DFT results

Q: What does TPSS give for zinc diphosphide (ZnP<sub>2</sub>) (No. 98) (remark: doubtful: it includes the strain energy of another functional's geometry)?
A: The formation energy from the elements is -0.2 eV atom⁻¹.
Measurements on ZnP2 (tetragonal, P41212) find a formation enthalpy of -101.7 kJ/mol (298 K).

Task: estimate the HSE06 result for CaBaLi<sub>2</sub>SbAs (No. 12).
Answer: highest phonon frequency at q = 0 for the cell used in the calculation 397.9 cm-1 and formation energy referenced to the P-3m1 phases of Li<sub>2</sub>BaCaAs<sub>2</sub> and Li<sub>2</sub>BaCaSb<sub>2</sub> 14.45 meV per atom

Q: What does HSE06 give for BiScSe<sub>3</sub> (No. 11)?
A: The computed minimum direct band gap is 1.899 eV.

Task: estimate the r2SCAN result for K2NaInF6 (I4/m) (remark: without LO-TO splitting).
Answer: top zone-centre optical mode 514 cm-1

Q: What does HSE06 give for Ga<sub>2</sub>InSb<sub>3</sub> (No. 186)?
A: The computed minimum direct band gap is 0.247 eV.

Q: What does PBEsol give for NiIrBa<sub>2</sub>O<sub>6</sub> (No. 225)?
A: The near-E<sub>F</sub> spin polarization is 54.45 %, the isotropic shear modulus μ (Hill approximation) is 70.10 GPa, the Young's modulus (Voigt–Reuss–Hill average) is 181.9 GPa, the Hill-averaged Poisson ratio is 0.297, the aggregate compressional wave velocity V<sub>P</sub> is 5.450 km s⁻¹ and the polycrystalline transverse sound velocity is 2.927 km s⁻¹.

Task: estimate the PBEsol result for AlSrF<sub>6</sub> (No. 225) (ε<sub>biax</sub> = +3.6% in the (001) plane).
Answer: frequency of the lowest Γ-point optical mode (negative values denote imaginary frequencies) 58.56 cm-1

Q: What does GAM give for Mo3N2 (R-3c)?
A: The D(E) averaged from about 0.2 eV below to about 0.2 eV above E<sub>F</sub> is 0.599 states/eV per atom.

Q: What does rVV10 give for Bi<sub>4</sub>Se<sub>2</sub>S (No. 166) (under an applied pressure of 1.5 GPa) (remark: without LO-TO splitting)?
A: The top zone-centre optical mode is 204 cm-1.

Task: estimate the WC result for Rb<sub>2</sub>H<sub>2</sub>S (No. 15).
Answer: cell volume per atom 23 Å^3/atom

Q: What does PBEsol give for scheelite-type SrMoO4 (I41/a) (+4.5% biaxial strain in the (100) plane)?
A: The cell volume per atom is 15 Å^3/atom.
In the lab, unstrained SrMoO4 (I41/a) shows a volume of 14.64 Å³/atom (298 K, diffraction).

Q: What does PBEsol give for SnCu (No. 10)?
A: The avg. NN distance at the Cu site (12 neighbors) is 3.008 Å.

Task: estimate the LDA result for Ga<sub>2</sub>Al<sub>2</sub>YSr (No. 44).
Answer: computed band gap 0.0 eV

Q: What does r2SCAN give for Al<sub>2</sub>Mg<sub>3</sub>O<sub>6</sub> (No. 160) (using the Mg<sub>3</sub>Ga<sub>2</sub>O<sub>6</sub> cell parameters)?
A: The low-frequency dielectric constant is 14.

Q: What does EAM (force field) give for B11 AgTi?
A: The cell volume per atom is 18 Å^3/atom.
In the lab, AgTi (P4/mmm) shows a volume of 17.17 Å³/atom (diffraction).

Q: What does AM05 give for HfAg<sub>2</sub>LiNaS<sub>4</sub> (No. 111)?
A: The polycrystalline transverse sound velocity is 1.670 km s⁻¹ and the elastic-constant Debye temperature T<sub>D</sub> is 192.0 K.

Q: What does r2SCAN give for AlMgY (No. 74) (using the CaMgAl cell parameters)?
A: The D(E) averaged from about 0.2 eV below to about 0.2 eV above E<sub>F</sub> is 0.744 states/eV per atom, the direction-averaged Drude plasma frequency is 4.028 eV and the orientationally averaged ρλ figure of merit is 15.05 10⁻¹⁶ Ω m².

Q: What does TPSS give for Ti2Pt2GeSi (P-4m2) (-2.4% biaxial strain in the (001) plane)?
A: The strain energy E<sub>s</sub> is 13.62 meV per atom and the average in-plane normal stress (+ tensile, − compressive) is -4.421 GPa.

Task: estimate the PET-MAD-S 1.6+D3(BJ) (machine-learned potential) result for HgCd<sub>5</sub>Se<sub>3</sub>Te<sub>3</sub> (No. 156) (remark: without LO-TO splitting).
Answer: top zone-centre optical mode 191 cm-1

Q: What does PET-MAD-S 1.6 (machine-learned potential) give for YCaC<sub>4</sub> (No. 65) (+3% [001] uniaxial strain)?
A: The cell volume per atom is 15 Å^3/atom.

Q: What does LDA give for Ti2Co3 (I4/mmm) (on the lattice of Fe2Co3)?
A: The magnetic moment per atom is 0.1 μB per atom.

Task: estimate the LDA result for L21 AlCo<sub>2</sub>Ta (remark: doubtful; without LO-TO splitting).
Answer: top zone-centre optical mode 328 cm-1

Task: estimate the PET-OMat-S (machine-learned potential) result for Al<sub>8</sub>YSr<sub>3</sub> (No. 156).
Answer: bulk modulus K 54 GPa

Task: estimate the mBEEF result for MoBiN<sub>3</sub> (No. 63).
Answer: cell volume per atom 15 Å^3/atom

Task: estimate the SevenNet-l3i5 (machine-learned potential) result for TiScB<sub>4</sub> (No. 71).
Answer: frequency of the lowest Γ-point optical mode (negative values denote imaginary frequencies) 235.4 cm-1

Task: estimate the MS1 result for manganese monoxide (MnO) (No. 216).
Answer: magnetic moment per atom 2.5 μB per atom

Task: estimate the PET-OMAD-S (machine-learned potential) result for Al<sub>5</sub>GaN<sub>5</sub>As (No. 146).
Answer: isotropic shear modulus μ (Hill approximation) 84.83 GPa, Young's modulus (Voigt–Reuss–Hill average) 215.4 GPa, c<sub>11</sub> 286.1 GPa, c<sub>12</sub> 116.3 GPa, c<sub>13</sub> 78.14 GPa and c<sub>33</sub> 288.6 GPa

Task: estimate the SevenNet-0 (machine-learned potential) result for Pd<sub>2</sub>Mg<sub>5</sub>Sr (No. 71).
Answer: formation energy from the elements -0.4 eV atom⁻¹

Task: estimate the r2SCAN result for Ni<sub>3</sub>Mo (No. 194).
Answer: D(E) averaged from about 0.2 eV below to about 0.2 eV above E<sub>F</sub> 0.965 states/eV per atom

Task: estimate the HSE06 result for PbIn<sub>2</sub>CaBr<sub>6</sub> (No. 146).
Answer: formation energy from the elements -1.3 eV atom⁻¹

Q: What does PBEsol give for YLaK<sub>2</sub>Te<sub>4</sub> (No. 10)?
A: The average ε<sub>∞</sub> is 6.668 and the n<sub>∞</sub> (orientational average) is 2.582.

Q: What does r2SCAN give for weberite-type La3TaO7 (Cmcm) (-0.5% uniaxial strain along [100]) (remark: without LO-TO splitting)?
A: The top zone-centre optical mode is 842 cm-1.